According to r²SCAN+U, CoZr₄(AsO₄)₆ (P-1) has a calculated direct gap Eg^dir of 3.85 eV and a calculated electronic band gap Eg with SOC included of 3.82 eV. At the r²SCAN+U level, ferric molybdate (Ia-3d) shows a calculated direct gap Eg^dir of 2.73 eV and a calculated electronic band gap Eg with SOC included of 2.70 eV. At the r²SCANh level, Zn₂InGaO₅ (R3m) shows a calculated direct gap Eg^dir of 2.58 eV, a ρ_calc of 6.30 g cm⁻³ and a decomposition energy ΔEd (compound minus competing phases) of 37 meV/atom. In experiments on Zn2InGaO5 (P63/mmc), the band gap is 3.23 eV (powder, optical gap). At the HSE06 level, Ba₂CO₄ (Pnma) shows a calculated direct gap Eg^dir of 6.06 eV. At the HSE06 level, LiCuSiS₃ (Cc) shows a calculated direct gap Eg^dir of 3.15 eV. According to HSE06, 2H-lanthanum dibromide (P6₃/mmc) has a calculated direct gap Eg^dir of 1.63 eV. According to r2SCAN, BaAu₂SnS₄ (I222) has a calculated direct gap Eg^dir of 1.52 eV. According to r²SCAN+rVV10, magnesium orthovanadate (Cmce) has a calculated direct gap Eg^dir of 3.73 eV. Experimentally, it has an optical gap of 3.85 eV (fundamental absorption boundary, optical absorption). According to r2SCAN, LiMnPO4 (Cmcm) has a calculated direct gap Eg^dir of 3.59 eV. At the HSE06 level, vanadium dioxide (P2₁/c) shows a calculated direct gap Eg^dir of 2.03 eV. According to r²SCANh, Li₂HfSe₃ (C2/m) has a calculated direct gap Eg^dir of 2.23 eV, a calculated electronic band gap Eg with SOC included of 1.98 eV, a ρ_calc of 5.80 g cm⁻³ and a decomposition energy ΔEd (compound minus competing phases) of -38 meV/atom. At the r²SCAN+U level, Co₈O₉ (P3m1) shows a calculated direct gap Eg^dir of 0.36 eV. At the HSE06 level, lithium iron(III) oxide (Pna2₁) shows a calculated direct gap Eg^dir of 4.75 eV and a ρ_calc of 3.56 g cm⁻³. As measured, LiFeO2 (cubic, Fm-3m) has a density of 4.368 g/cm³ (single crystal). According to r2SCAN, InAs₃O₆ (P-1) has a calculated direct gap Eg^dir of 4.11 eV and a calculated electronic band gap Eg with SOC included of 3.94 eV. According to HSE06, BaLaFeHfO₆ (Pc) has a calculated direct gap Eg^dir of 3.75 eV, a ρ_calc of 7.61 g cm⁻³ and a decomposition energy ΔEd (compound minus competing phases) of 37 meV/atom. According to HSE06, Cs27Ga11Te10 (P3) has a calculated direct gap Eg^dir of 1.05 eV and a calculated electronic band gap Eg with SOC included of 1.05 eV. According to HSE06, NaOH·H2O (Pbca) has a calculated direct gap Eg^dir of 6.28 eV. At the HSE06 level, ScInAl₂O₆ (R3) shows a calculated direct gap Eg^dir of 5.30 eV. At the HSE06 level, SrHgCd₂GeS₆ (Cc) shows a calculated direct gap Eg^dir of 2.83 eV and a ρ_calc of 4.51 g cm⁻³. According to r2SCAN, Ga₂AlSe₃ (P-3c1) has a calculated direct gap Eg^dir of 1.95 eV. According to HSE06, CaHf(BO₃)₂ (R-3) has a calculated direct gap Eg^dir of 6.99 eV. At the HSE06 level, Ga₂(CO₃)₃ (R-3c) shows a calculated direct gap Eg^dir of 6.13 eV, a calculated electronic band gap Eg with SOC included of 6.13 eV, a ρ_calc of 3.36 g cm⁻³ and a decomposition energy ΔEd (compound minus competing phases) of 53 meV/atom. At the HSE06 level, In₂TeS₄ (I4/m) shows a calculated direct gap Eg^dir of 2.71 eV. According to HSE06, CdZnBe3S5 (P1) has a calculated direct gap Eg^dir of 4.41 eV. According to r2SCAN, BaHfN2 (P4/nmm) has a calculated direct gap Eg^dir of 1.69 eV. In the lab, it shows a smallest direct gap of 2.18 eV (298 K, diffuse reflectance). According to HSE06, KMg₃Ti₂Sb₃O₁₅ (P-3) has a calculated direct gap Eg^dir of 4.81 eV. According to HSE06, SrCaNCl (R3m) has a calculated direct gap Eg^dir of 3.14 eV. According to HSE06, Hf(BH4)2F2 (I-4) has a calculated direct gap Eg^dir of 4.47 eV and a calculated electronic band gap Eg with SOC included of 4.42 eV. According to HSE06, titanium pyrophosphate (P-1) has a calculated direct gap Eg^dir of 4.75 eV. According to HSE06, Ag₂BeSiO₄ (Pc) has a calculated direct gap Eg^dir of 2.82 eV. According to HSE06, double perovskite Ba₂ScSbO₆ has a calculated direct gap Eg^dir of 5.40 eV and a calculated electronic band gap Eg with SOC included of 5.35 eV. As measured, Ba2ScSbO6 (Fm-3m) has a band gap of 4.2 eV (powder, diffuse reflectance). At the HSE06 level, NaMgZn₂InS₅ (P2₁/m) shows a calculated direct gap Eg^dir of 2.71 eV.